DFT results

With r2SCAN, we obtain for monoclinic TiSiC2 (space group Cm) a lattice parameter a of 26.36 angstrom, a cell parameter along the b axis of 3.200 angstrom, a unit-cell parameter c of 5.565 angstrom and an angle β between the conventional lattice vectors a and c of 94.12 degrees. With PBEsol, we obtain for a Sn-for-Nb substitution in rhombohedral Li2TaNbO6 (space group R3) (1 in 4) a lattice parameter a of 5.148 angstrom, a unit-cell parameter c of 13.85 angstrom, an avg. dopant–NN distance (6 neighbors) of 2.056 angstrom and a volume change per atom of 0.791 %. With PBEsol, we obtain for a Se-for-As substitution in tetragonal AlAs (aluminum arsenide) (space group I-4m2) (under -1% of biaxial strain in the (001) plane, 1 in 27) a lattice parameter a of 3.974 angstrom, a unit-cell parameter c of 5.748 angstrom, an avg. dopant–NN distance (4 neighbors) of 2.539 angstrom and a volume change per atom of -0.038 %. Experimentally, Li16Nb2N8O (R-3) has a = 5.984 Å (single crystal, single-crystal diffraction). With PBE, we obtain for Li16Nb2N8O (space group R-3) a lattice parameter a of 5.976 angstrom and a unit-cell parameter c of 25.45 angstrom. Calculations on an As-for-S substitution (site 2 of 2) in rhombohedral InS (indium monosulfide) (space group R3m) (1 in 14) with PBE+D3(BJ) yield a lattice parameter a of 3.918 angstrom, a unit-cell parameter c of 23.72 angstrom, an avg. dopant–NN distance (3 neighbors) of 2.601 angstrom and a volume change per atom of 0.376 %. Calculations on orthorhombic Zn5Se2Te3 (space group F222) with PBE yield a lattice parameter a of 6.014 angstrom, a cell parameter along the b axis of 6.014 angstrom and a unit-cell parameter c of 29.94 angstrom. With LDA, we obtain for orthorhombic Ti4TaNb2Al9 (space group Pmmm) a lattice parameter a of 5.553 angstrom, a cell parameter along the b axis of 5.556 angstrom, a unit-cell parameter c of 8.076 angstrom, a calculated density of 5.338 g/cc, a nearest-neighbor distance averaged over all atoms of 2.774 angstrom and an average distance between Nb and its 12 nearest neighbours of 2.803 angstrom. With PBEsol, we obtain for rhombohedral CoCu (space group R-3m) a lattice parameter a of 2.468 angstrom, a unit-cell parameter c of 12.47 angstrom, a calculated density of 9.274 g/cc, a nearest-neighbor distance averaged over all atoms of 2.468 angstrom and a minimum distance between any two atoms of 2.468 angstrom. With r2SCAN, we obtain for monoclinic MoCrSi2 (space group P2_1) a lattice parameter a of 4.721 angstrom, a cell parameter along the b axis of 4.733 angstrom, a unit-cell parameter c of 4.722 angstrom, a calculated density of 6.426 g/cc, a nearest-neighbor distance averaged over all atoms of 2.363 angstrom and an angle β between the conventional lattice vectors a and c of 90.72 degrees. With PBE, we obtain for monoclinic Mn2SiGe (space group P2_1) a lattice parameter a of 4.610 angstrom, a cell parameter along the b axis of 4.608 angstrom, a unit-cell parameter c of 4.614 angstrom, a calculated density of 7.138 g/cc, a nearest-neighbor distance averaged over all atoms of 2.327 angstrom and an angle β between the conventional lattice vectors a and c of 90.77 degrees. With PBEsol, we obtain for tetragonal PdPtGeSi (space group P4mm) a lattice parameter a of 3.447 angstrom, a unit-cell parameter c of 5.011 angstrom, a calculated density of 11.22 g/cc, a nearest-neighbor distance averaged over all atoms of 2.479 angstrom and an average distance between Pd and its 6 nearest neighbours of 2.550 angstrom. With PBEsol, we obtain for tetragonal LiCoPO4 (lithium cobalt phosphate) (space group I-4) a lattice parameter a of 4.750 angstrom, a unit-cell parameter c of 7.322 angstrom, a calculated density of 3.233 g/cc, a nearest-neighbor distance averaged over all atoms of 1.672 angstrom and a minimum distance between any two atoms of 1.552 angstrom. With PBEsol, we obtain for CuAu-ordered InGaP2 (space group P-4m2) a lattice parameter a of 3.987 angstrom and a unit-cell parameter c of 5.684 angstrom. Calculations on an Al-for-Ge substitution in hexagonal GeSiCSn (space group P6_3mc) (1 in 8) with r2SCAN yield a lattice parameter a of 3.709 angstrom, a unit-cell parameter c of 12.46 angstrom, an avg. dopant–NN distance (4 neighbors) of 2.430 angstrom and a volume change per atom of 0.431 %. With PBEsol, we obtain for trigonal TlIn3N4 (space group P3m1) a lattice parameter a of 3.569 angstrom and a unit-cell parameter c of 11.57 angstrom. Calculations on an Al-for-Zn substitution in tetragonal Hf2CuZnSi4 (space group P-4m2) (1 in 4) with PBEsol yield a lattice parameter a of 3.669 angstrom, a unit-cell parameter c of 8.933 angstrom, an avg. dopant–NN distance (8 neighbors) of 2.550 angstrom and a volume change per atom of 0.226 %. Calculations on trigonal SnPbGe2 (space group P3m1) with PBE yield a lattice parameter a of 4.448 angstrom, a unit-cell parameter c of 7.322 angstrom, a calculated density of 6.236 g/cc, a nearest-neighbor distance averaged over all atoms of 2.716 angstrom and a minimum distance between any two atoms of 2.704 angstrom. Calculations on BaSrHf2O6 (space group Cmmm) with PBE yield a lattice parameter a of 8.288 angstrom, a cell parameter along the b axis of 8.326 angstrom, a unit-cell parameter c of 4.176 angstrom, a calculated density of 7.813 g/cc, a nearest-neighbor distance averaged over all atoms of 2.228 angstrom and an average distance between Hf and its 6 nearest neighbours of 2.088 angstrom. With PBEsol, we obtain for a Mo-for-Nb substitution in tetragonal NbC (niobium carbide) (space group I4/mmm) (under -0.8% of biaxial strain in the (001) plane, 1 in 16) a lattice parameter a of 3.116 angstrom, a unit-cell parameter c of 4.451 angstrom, an avg. dopant–NN distance (6 neighbors) of 2.202 angstrom and a volume change per atom of -0.251 %. With PBE, we obtain for an In-for-Si substitution (next to 2 Hf, 6 Si and 4 Ti) in orthorhombic HfTi3Si8 (space group Amm2) (6.25% In) a lattice parameter a of 7.278 angstrom, a cell parameter along the b axis of 3.617 angstrom, a unit-cell parameter c of 13.94 angstrom, an avg. dopant–NN distance (12 neighbors) of 2.878 angstrom and a volume change per atom of 2.736 %. With PBEsol, we obtain for Hf substituting for Nb (site 1 of 2) in TaNbSi4 (space group P2) (1 in 6) a lattice parameter a of 4.781 angstrom, a cell parameter along the b axis of 8.264 angstrom, a unit-cell parameter c of 6.583 angstrom, an avg. dopant–NN distance (10 neighbors) of 2.719 angstrom and a volume change per atom of 0.720 %. With PBEsol, we obtain for Li substituting for Mg in MgCr2O4 (space group I41/amd) (1 in 4) a lattice parameter a of 5.903 angstrom, a unit-cell parameter c of 8.066 angstrom, an avg. dopant–NN distance (4 neighbors) of 1.957 angstrom and a volume change per atom of -1.359 %. Calculations on orthorhombic Ta3Mo2 (space group Fmmm) with PBEsol yield a lattice parameter a of 3.206 angstrom, a cell parameter along the b axis of 4.606 angstrom, a unit-cell parameter c of 22.54 angstrom, a calculated density of 14.66 g/cc, a nearest-neighbor distance averaged over all atoms of 2.719 angstrom and a minimum distance between any two atoms of 2.657 angstrom. With PBE, we obtain for pyrochlore Y2Ge2O7 (space group Fd-3m) a lattice parameter a of 10.02 angstrom.